Computed values

We ran vdW-DF-C09 on Ag2CdGeSeTe3 in Cm (+1% uniaxial strain along [100]) and found that its volume is 30.7 Å³/atom. When CuNb2O6 in P-1 is calculated with PBEsol (remark: not the ground state), the transverse speed of sound in a polycrystal is 3.115 km/s and the elastic Debye temperature is 447.8 K. When hexagonal Ta2SiC in P63/mmc is calculated with MACE-MPA-0 (machine-learned potential), the lowest optical phonon at the zone centre (negative if imaginary) is 70.27 cm⁻¹. When cubic NaZnSb in F-43m is calculated with r2SCAN+D3(BJ), the volume is 24.1 Å³/atom. Measurements on NaZnSb (P4/nmm) find a volume of 24.61 Å³/atom (diffraction). We ran PBEsol on monoclinic ordered Ag2Si0.5Ge0.5Se3 in Cm (remark: without LO-TO splitting) and found that its highest zone-center phonon frequency is 419 cm-1. We ran PBEsol on rhombohedral ordered In0.25Ga0.75N in R3m and found that its lowest optical phonon at the zone centre (negative if imaginary) is 73.93 cm⁻¹. When SrCdS2O8 in P-3m1 is calculated with PBEsol, the lowest optical phonon at the zone centre (negative if imaginary) is -59.38 cm⁻¹, the mean electronic relative permittivity is 2.743, the long-wavelength refractive index (mean over directions) is 1.656 and the birefringence (extraordinary less ordinary index) is 0.012. When cubic MgScCu4 in F-43m is calculated with SevenNet-l3i5 (machine-learned potential), the longitudinal speed of sound in a polycrystal is 5.021 km/s, the transverse speed of sound in a polycrystal is 2.396 km/s and the elastic Debye temperature is 327.7 K.